DFT results

| Compound | Space group | System | Theory | Remark | Result | observed |
|---|---|---|---|---|---|---|
| Zn2SnTe2Se2 | #3 | at 4 GPa | DFT-PBEsol | - | lowest ω_opt(Γ) (< 0 if imaginary) 44.02 cm-1 | - |
| ordered Ga0.5Al0.5S | #62 | - | DFT-PBEsol | - | directionally averaged hole effective mass (harmonic mean) 0.497 m0; shear modulus (VRH average) 23.75 GPa; Young's modulus E in the Hill approximation 58.87 GPa; Voigt-Reuss-Hill Poisson ratio ν_VRH 0.239; longitudinal wave velocity of the polycrystalline aggregate 4.621 km/s | - |
| V6Ge2P | #189 | - | PET-OMat-S (machine-learned potential) | - | lowest ω_opt(Γ) (< 0 if imaginary) 103.7 cm-1 | - |
| Sn3P4 | #215 | - | PET-OMAD-S (machine-learned potential) | - | lowest ω_opt(Γ) (< 0 if imaginary) 68.57 cm-1 | - |
| InGa2BAs4 | R3m | -2.4% biaxial strain in the (0001) plane | HISS | - | V/N 20.7 A^3/atom | - |
| NaIn2GaF6 | Fm-3m | - | DFT-PBEsol | - | directionally averaged hole effective mass (harmonic mean) 1.864 m0; shear modulus (VRH average) 11.36 GPa; Young's modulus E in the Hill approximation 31.69 GPa; second-order elastic constant C11 82.45 GPa; second-order elastic constant C12 33.64 GPa; second-order elastic constant C44 6.43 GPa | - |
| ScAl2CNO | #166 | -3% uniaxial strain parallel to [11-20] | DFT (r2SCAN) | - | V/N 11.0 A^3/atom | - |
| MgZn2Se3 | #31 | in the MgZn2S3 lattice | DFT (r2SCAN) | - | calculated lowest direct band-gap energy E_dir 2.866 eV | - |
| ZnTeO4 | #13 | +1.2% (010) biaxial strain | DFT (r2SCAN) | - | V/N 11.3 A^3/atom | - |
| LaLuCN2O2 | P3m1 | - | DFT-PBEsol | - | bulk modulus B_0 120 GPa | - |
| Sc6SbAs2Se3 | #12 | - | PET-OMat-S (machine-learned potential) | without LO-TO splitting | top zone-centre optical mode 281 cm-1 | - |
| ordered Sr0.5Ca0.5RhSn | #74 | - | DFT-PBEsol | - | formation energy from the elements -0.66 eV/atom | - |
| Ga4NP2As | #115 | - | DFT-PBEsol | - | formation energy from the elements -0.26 eV/atom | - |
| PbZn4Se5 | #44 | - | DFT (LDA) | - | V/N 24.1 A^3/atom | - |
| HRhS2 | #31 | -1% (010) biaxial strain | r2SCAN+D3(BJ) | - | lowest ω_opt(Γ) (< 0 if imaginary) 98.80 cm-1 | - |
| CaLiLuIn | F-43m | - | BEEF-vdW | without LO-TO splitting | top zone-centre optical mode 261 cm-1 | - |
| K2NiF4-type Ca2SiO4 | I4/mmm | -1% biaxial strain in the (100) plane | BEEF-vdW | - | strain energy per atom 2.224 meV atom⁻¹; mean in-plane stress (negative in compression) -2.999 GPa | - |
| Ta3As | Pm-3n | - | BEEF-vdW | - | V/N 17.2 A^3/atom | Ta3As (C2/c): volume = 17.00 Å³/atom (diffraction) |
| CsAcS2 | #166 | - | HSE06+BSE | - | n_BSE(589 nm) 2.305 | - |
| Pt2Si | #139 | - | rMS-RPBEl | - | V/N 15.3 A^3/atom | volume = 15.49 Å³/atom (diffraction) |
| MgPbSe2 | P-3m1 | - | DFT (r2SCAN) | - | lowest ω_opt(Γ) (< 0 if imaginary) 53.42 cm-1 | - |
| Mg6SO3Se2 | #1 | - | DFT (r2SCAN) | - | formation energy from the elements -2.04 eV/atom | - |
| KLa2RuO6 | #12 | - | PBEsol+SOC | not the ground state | maximum site-projected spin moment 1.937 μ_B; magnitude of the largest atomic orbital magnetic moment 0.033 μ_B | - |
| Ti2FeH2 | I4/mmm | - | DFT (r2SCAN) | - | cell length a 2.911 Å; c-axis length 11.05 Å; theoretical density 5.450 g cm⁻³; average nearest-neighbor distance ⟨d_NN⟩ 2.046 Å | - |
| La2PdSi3 | #25 | +3% biaxial strain parallel to (001), zero out-of-plane strain | r2SCAN+SOC | - | calculated VBM–CBM gap 0.00 eV | - |
| cubic InN | - | - | LAK | - | V/N 16.3 A^3/atom | InN (P63mc): volume = 15.39 Å³/atom (diffraction) |
| Sr3Fe2PbO9 | #164 | - | mBEEF | - | net magnetization 0.53 μ_B/atom | - |
| SrCo2Ge2 | #139 | - | BLYP | - | electronic DOS in a window of about ±0.2 eV centered on the Fermi energy 0.520 states/eV per atom | - |
| InAl5AsSb5 | #156 | at 1.5 GPa | DFT-PBEsol | without LO-TO splitting | top zone-centre optical mode 364 cm-1 | - |
| LiBeAs | #129 | -1.5% (100) biaxial strain | r2SCAN+D3(BJ) | - | V/N 13.8 A^3/atom | unstrained LiBeAs (P4/nmm): volume = 14.57 Å³/atom (diffraction) |
| Ca2BiBr | #166 | -1% uniaxial strain parallel to [0001] | hybrid DFT (HSE06) | - | calculated lowest direct band-gap energy E_dir 1.174 eV; strain energy per atom 0.279 meV atom⁻¹; uniaxial stress σ (positive in tension) -0.266 GPa | - |
| ordered In0.25Ga0.75N | #38 | +2% (001) biaxial strain | PBEsol on HSE06 bands+SOC | - | orientation-averaged electron mobility at 300 K 2414 cm²/(V s); electron mobility μ_n (avg. in strained plane, T = 300 K) 2423 cm²/(V s); μ_n (300 K, normal to strain plane) 2396 cm²/(V s); isotropically averaged hole mobility (T = 300 K) 61.81 cm²/(V s); mean in-plane hole mobility at 300 K (plane of strain) 58.73 cm²/(V s); hole mobility perpendicular to the strained plane at 300 K 67.96 cm²/(V s) | - |